Simulation summary

- NiRhCuAl [F-43m, cubic]: PBE Fermi velocity averaged over the Fermi surface 3.346 10⁵ m/s
- Sn$_{3}$Si$_{4}$Ge$_{7}$ [R3m, rhombohedral]: r²SCAN V/N 24.4 Å3/atom
- Ga2Cu [P4/mmm]: r²SCAN computed energy band gap 0.00 eV
- Pd2Ru2GeSi [P-6m2]: PBEsol formation enthalpy -0.22 eV atom⁻¹
- VNbO$_{4}$ [Cmmm, orthorhombic], NSP calculation: r²SCAN (remark: doubtful: it includes the strain energy of another functional's geometry) total energy referenced to the ferromagnetically initialised calculation 676.0 meV per V atom
- ZrNbTi$_{2}$O$_{8}$ [C222, orthorhombic], +2.4% biaxial strain parallel to (010), zero out-of-plane strain: MACE-MPA-0 (machine-learned potential) strain energy 15.52 meV/atom, average in-plane stress (σ$_{xx}$ + σ$_{yy}$)/2 (tensile > 0) 7.388 GPa
- ZrSiC$_{2}$ [P3m1, trigonal], ordered P3m1 structure with 12% unlike-atom pairs: WC computed energy band gap 0.55 eV
- MgCdSe2 [P3m1]: PBEsol harmonic average of the effective mass of holes over crystal directions 0.344 m_0, VRH shear modulus G 14.52 GPa, modulus of elasticity (Hill average) 39.68 GPa, second-order elastic constant C$_{11}$ 70.58 GPa, second-order elastic constant C$_{12}$ 42.47 GPa
- Ba$_{3}$SrO$_{4}$ [Pm-3m, cubic]: GLLB-SC harmonic average of the effective mass of holes over crystal directions 1.066 m_0
- simple cubic elemental silicon, initially R-3m: rev-vdW-DF2 density 2.846 g/cc, mean nearest-neighbour distance 2.540 Å, lattice parameter along the a axis 2.540 Å, shortest Si nearest-neighbor distance 2.540 Å [lab value: Si (Fd-3m): density 2329 kg/m³ (293 K)]
- anatase titanium(IV) oxide, +1% biaxial strain parallel to (001): PBEsol (remark: without LO-TO splitting) maximum zone-center phonon frequency (no LO-TO splitting) 595 cm^-1 [lab value: unstrained TiO2 (anatase, I41/amd): highest zone-centre phonon 639 cm⁻¹ (powder, Raman)]
- LiScCoH$_{5}$ [P4/nmm, tetragonal], +3% biaxial strain parallel to (001): PBE strain energy 5.844 meV/atom, average in-plane stress (σ$_{xx}$ + σ$_{yy}$)/2 (tensile > 0) 3.827 GPa
- Hf6AlBSb [P-6]: PET-OMat-S (machine-learned potential) (remark: without LO-TO splitting) maximum zone-center phonon frequency (no LO-TO splitting) 499 cm^-1
- Li$_{2}$NiTiS$_{4}$ [P2/m, monoclinic], uniaxial strain ∥ [001]: +1%: PBEsol longest Li–neighbour distance in the first coordination sphere 2.967 Å, average strain perpendicular to the loading direction -0.225 %
- rock-salt lead monotelluride [Fm-3m, cubic], -0.5% biaxial strain parallel to (001): GFN1-xTB (tight binding) strain energy 1.475 meV/atom, average in-plane stress (σ$_{xx}$ + σ$_{yy}$)/2 (tensile > 0) -1.580 GPa
- Sc$_{2}$InAlN$_{4}$ [C2/m, monoclinic]: PET-OMat-S (machine-learned potential) VRH shear modulus G 111.6 GPa, modulus of elasticity (Hill average) 280.7 GPa